{"formula": "CoPS3", "sg": "C2/m", "xc": "rev-vdW-DF2", "D_calc [g/cc]": 3.567, "mean nearest-neighbour distance [Å]": 2.159, "cell parameter a [Å]": 5.790, "unit-cell edge length b [Å]": 9.996, "lattice constant c [Å]": 6.282, "∠(a, c) of the conventional cell [deg]": 107.7, "experiment": "a = 5.895, b = 10.19 Å (monoclinic layered, single crystal, 160 K, single-crystal neutron diffraction, on the paper's own axes)"}